Calculated properties

- YGaBr₆ (Fm3̄m): LDA theoretical bandgap energy 0.5 eV
- Sc₆YInAl₄N₁₂ (Cm): HSE06 theoretical bandgap energy 3.5 eV
- Lu₂Mn₂O₇ (Fd3̄m), P = 4 GPa: r²SCAN magnetic moment 0.5 μB per atom [observed: Lu2Mn2O7 (Fd-3m) at ambient pressure: saturation moment per atom = 0.4727 μB (powder, 5 K, magnetization versus field)]
- MnRuFeAl (F4̄3m): LDA (remark: not the ground state) volume 12 Å³ per atom
- Zr₈Ru₃Zn (P4/mmm): optB86b-vdW (remark: doubtful: it includes the strain energy of another functional's geometry) formation energy from the elements -0.4 eV/atom
- Ta₇Co (Pm3̄), (001)-plane biaxial strain: -0.75%: r²SCAN density of electronic states g(E) within roughly 0.2 eV on either side of the Fermi level 0.910 states/eV per atom, strain energy 2.220 meV atom⁻¹, average of the two in-plane principal stresses (tension taken as positive) -2.807 GPa
- Sc5GeSeS4 (C2/m): r²SCAN length of lattice vector a 11.91 Å, b lattice parameter 5.260 Å, c-axis lattice parameter 7.518 Å, mass density 3.754 g cm⁻³, average nearest-neighbour interatomic distance 2.619 Å, lattice parameter β (conventional cell) 108.5 °
- Y2IrCu3 (R-3m): GGA-PBEsol lowest ω_opt(Γ) (< 0 if imaginary) 109.0 cm-1
- CePtPO (P4/nmm): r²SCAN formation energy from the elements -2.1 eV/atom
- NaYPo₂ (R3̄m): PET-MAD-S 1.6 (machine-learned potential) shear modulus (VRH average) 18.90 GPa, E_VRH 46.41 GPa, elastic stiffness c11 66.55 GPa, elastic stiffness c12 18.26 GPa, elastic stiffness c13 13.98 GPa, elastic stiffness c33 39.40 GPa
- SrHfSn₂O₆ (F4̄3m): GGA-PBEsol lowest ω_opt(Γ) (< 0 if imaginary) -179.0 cm-1, average ε∞ 5.801, zero-frequency electronic refractive index (directional average) 2.409, ne − no 0.000
- PtTl2F6 (P-3m1), +3% uniaxial strain along [1-100]: r2SCANh theoretical lowest direct bandgap 3.610 eV, median photon energy of the optical transitions 8.200 eV
- Ca2LaAgSe4 (Cmmm): r2SCAN+D3(BJ) (remark: doubtful: it includes the strain energy of another functional's geometry) formation energy from the elements -1.9 eV/atom
- Nb₂S₉ (C2/c): HSE06+D3 volume 23 Å³ per atom
- MgMnCl₆ (P312): HSE06 magnetic moment 0.4 μB per atom
- TiPtNiZn (I-4m2): BEEF-vdW density of electronic states g(E) within roughly 0.2 eV on either side of the Fermi level 0.660 states/eV per atom, mean Fermi speed 1.616 10⁵ m/s